Computed values

Calculations on the (103) facet of PdPtCu [No. 107] with r²SCAN yield a surface energy of 1.6 J/m².

Calculations on Sc3AlO6 [No. 148] with HSE06 yield a calculated least direct gap of 6.34 eV.

With r²SCAN, we obtain for Ag3AsS4 [No. 31] a volume of 23 Å³ per atom. As measured, it has a volume of 22.33 Å³/atom (diffraction).

With r²SCAN, we obtain for ThIr2Al3 [No. 191] a volume of 18 Å³ per atom.

With r²SCAN, we obtain for PaPt3Ge [P4mm] a formation energy of -0.9 eV per atom.

With r²SCAN, we obtain for LaBi2SbO6 [P21] a calculated band gap of 2.1 eV.

Calculations on UAl2Si2 [No. 65] with r²SCAN yield a largest atomic moment of 2.03 μB, a magnetisation of 0.00 T, a size of the spin polarisation at Fermi level of 0.0 % and a lead of parallel spins over the best other order of -61 meV per magnetic atom.

Calculations on ZrBeBi [No. 63] with r²SCAN yield a volume of 22 Å³ per atom.